Crystal  Space group  System  measured  Theory  Computed band gap E_g [eV]
BaAl4  I4/mmm  -  -  r2SCAN  0.00
WCd11As24  C222  -  -  HSE06  0.00
Ga11O15N  P1  -  -  HSE06  3.49
defect chalcopyrite HgGa2S4  I-4  -  band gap = 2.84 eV  DD-RSH-CAM with spin-orbit coupling  3.15
K2Ni2C12O12·2H2O  P2_1/c  -  -  HSE06  4.35
MgSnSb2  I-42d  -  -  r2SCAN  0.75
SrSnO2  Pmmn  -  -  rev-vdW-DF2  1.23
In2(CN2)3  R-3c  -  -  r2SCAN+rVV10  2.64
RuCd8Sn7Sb8As8  P1  -  -  HSE06  0.49
AgCdInSe3  I-42d  start: HSE06  -  GW (G0W0 from HSE06)  1.37
Y16HfZr15O56  R-3m  -  -  HSE06  4.43
InGa3Se4  Pm  -  -  HSE06  1.68
Ba2AcPt  Pnma  -  -  r2SCAN  0.00
Na3CuSe2  R-3c  -  -  HSE06  2.89
Sr4As3  Pbam  -  -  HSE06  1.19
HgTeSe2  C2/m  -  -  DD-r2SCANH with spin-orbit coupling  0.84